Compound, Symmetry, Case, Functional, Remark, E_vac − E_VBM [eV], experiment
rhombohedral InGaSeTe, R3m, "ultrathin sheet, 2 layers", HSE06@PBE, doubtful, 5.16, -
zinc-blende CdTe, -, "(110) surface, 9.1 Å film", DFT-LDA, -, 5.41, ionisation energy = 5.8 eV ((110) face)